{"formula": "C₂N₂Te₃", "sg": "Pnma", "case": "+3.6% biaxial (100) strain at constant perpendicular cell length", "xc": "rVV10", "remark": "doubtful", "hole mass (harmonic mean over directions) [m_e]": 1.642}
{"formula": "thiourea (thiocarbamide)", "sg": "Pnma", "xc": "rVV10", "remark": "without LO-TO splitting", "highest zone-center phonon [cm⁻¹]": 3431, "lab value": "highest zone-centre phonon 3377 cm⁻¹ (powder, FTIR transmission)"}
{"formula": "CoCuFeGeSn", "sg": "Pmma", "case": "UUDD spin arrangement", "xc": "LDA", "remark": "doubtful", "energy relative to the parallel start [meV per Fe atom]": 4.872}
{"formula": "InAl3P3Sb", "sg": "Pmm2", "case": "+2% uniaxial strain along [001]", "xc": "r2SCAN", "volume [Å³ per atom]": 23.9}
{"formula": "CuHgF5", "sg": "C2/m", "xc": "PBEsol", "lattice constant a [Å]": 9.955, "lattice constant b [Å]": 3.840, "lattice constant c [Å]": 6.411, "density [g/cm³]": 6.231, "mean distance to the nearest neighbour [Å]": 1.935, "β of the conventional cell [°]": 128.7}
{"formula": "PbMgZn2Te4", "sg": "P3m1", "xc": "HSE12", "electron effective mass [electron masses]": 0.69}
{"formula": "AlCo₃Ti₂", "sg": "P4/mmm", "xc": "LDA", "remark": "doubtful", "volume [Å³ per atom]": 11.9}
{"formula": "KAgCl3", "sg": "C2/c", "xc": "vdW-DF-C09", "remark": "doubtful: it relaxed to a cell whose proportions differ from the given one's by over 8%", "volume [Å³ per atom]": 25.3}
{"formula": "AgAuBr₅", "sg": "C2/m", "xc": "PBEsol", "formation energy [eV per atom]": -0.31}
{"formula": "Ba4Hf3SnO12", "sg": "P4/mmm", "xc": "HSE06", "theoretical smallest direct gap [eV]": 4.645}
{"formula": "Al5N2PAs2", "sg": "Imm2", "xc": "PBEsol", "volume [Å³ per atom]": 16.3}
{"formula": "PdPt₅", "sg": "C2/m", "case": "P = 5 GPa", "xc": "PBEsol", "theoretical band gap [eV]": 0.00}
{"formula": "BaCuFTe", "sg": "P4/nmm", "case": "lattice fixed to that of BaCuSeF", "xc": "PBEsol", "mean distance to the nearest neighbour [Å]": 2.561, "mean distance from the Te site to its 4 nearest neighbours [Å]": 2.573}
{"formula": "LaLi₂S₄Y", "sg": "I-4m2", "case": "lattice fixed to that of Li₂YLuS₄", "xc": "SCAN", "theoretical band gap [eV]": 2.27}
{"formula": "HfPdS₆Zr", "sg": "P1", "case": "(010)-plane biaxial strain: -2%", "xc": "HSE06+D3", "longest distance from Pd to its first shell of neighbours [Å]": 2.344, "strain normal to the (010) plane [%]": 2.924}
{"formula": "ordered Ta₀.₇₅Nb₀.₂₅Ru", "sg": "I4/mmm", "xc": "vdW-DF3-opt2", "theoretical band gap [eV]": 0.00}
{"formula": "Fe₅Hf", "sg": "F-43m", "case": "(001)-plane biaxial strain: +1%", "xc": "PBEsol", "volume [Å³ per atom]": 12.6}
{"formula": "AsCaO₆Sb", "sg": "P-31m", "xc": "MACE-MPA-0 (machine-learned potential)", "volume [Å³ per atom]": 13.0}
{"formula": "CoNNbO", "sg": "P4/nmm", "xc": "r2SCAN", "density [g/cm³]": 8.088, "mean distance to the nearest neighbour [Å]": 2.090, "lattice constant a [Å]": 3.274, "lattice constant c [Å]": 6.965, "mean distance from the Co site to its 8 nearest neighbours [Å]": 2.191}
{"formula": "CaO₆Pb₂Zr", "sg": "F-43m", "xc": "r2SCAN", "remark": "doubtful", "hole mass (harmonic mean over directions) [m_e]": 1.527}
{"formula": "alpha-trilithium nitride", "case": "(0001)-plane biaxial strain: +1%", "xc": "HSE06", "theoretical band gap [eV]": 1.97, "lab value": "unstrained Li3N (P6/mmm): band gap 2.2 eV (300 K)"}
{"formula": "InLaPd₂", "sg": "R-3m", "xc": "HSE06", "remark": "doubtful: it includes the strain energy of another functional's geometry", "formation energy [eV per atom]": -0.97}
{"formula": "Al₅Sb₃Te₃", "sg": "Pmm2", "case": "(001)-plane biaxial strain: +1.5%", "xc": "PET-OMat-S+D3(BJ) (machine-learned potential)", "energy relative to the unstrained cell [meV/atom]": 2.743, "mean in-plane stress, positive in tension [GPa]": 0.943}
{"formula": "ZrSiC2", "sg": "P63mc", "xc": "GLLB-SC", "theoretical band gap [eV]": 1.80}